DFT results

formula	space group	case	functional	remark	result	measured
Fe8Si	I4/mmm	-	LDA	-	magnetic moment per atom 0.00 Bohr magnetons per atom	-
In3NAsSb	Imm2	Al_In (site 1 of 3), 1/15 substitution	PET-OMat-S (machine-learned potential)	-	substitution energy E_sub -0.96 eV	-
B20 NiSi	P213	-	LDA	-	DOS near EF (about ±0.4 eV) 0.359 states/eV per atom	-
Pd2Sn(10-10) surface	P-62m	6.4 Å thick	PBEsol	-	DOS near EF (about ±0.2 eV) 0.314 states/eV per atom	-
RbKPb2As2	P3m1	Sr substituting for Rb, 1 in 4	HSE06	-	theoretical max. energy gap near EF 0.563 eV; theoretical energy gap between occupied and unoccupied states 0.000 eV	-
HfCo2P2(10-11) surface	P-3m1	13.9 Å thick	r2SCAN	-	surface energy 1.60 J m-2	-
post-perovskite MgGeO3	Cmcm	-	evGW@r²SCAN	-	theoretical max. energy gap near EF 6.020 eV; theoretical energy gap between occupied and unoccupied states 6.020 eV	MgGeO3 (Pbca): optical gap 5.68 eV (polycrystal, 295 K, diffuse reflectance)
TaAu5(110) surface	C2/m	11.1 Å thick	SCAN+rVV10	-	work function φ 5.20 eV	-
baddeleyite-type TiO2	P21/c	Mg_Ti, 1/8 substitution	MACE-MPA-0+D3(BJ) (machine-learned potential)	-	substitution energy E_sub 4.52 eV	-
ordered Cd0.75Hg0.25Se	Pmn21	As_Se (site 1 of 3), 1/16 substitution	HSE06	doubtful: it includes the strain energy of another functional's geometry	substitution energy E_sub 2.38 eV	-
In5Ga2P5As2	Cm	Zn_Ga (next to 4 P), 1/6 substitution	HSE06	-	theoretical max. energy gap near EF 1.094 eV; theoretical energy gap between occupied and unoccupied states 0.000 eV	-
NbW3Mo2C3	P3m1	neutral C interstitial, 36-atom cell	r²SCAN+SOC	-	DOS near EF (about ±0.4 eV) 0.442 states/eV per atom	-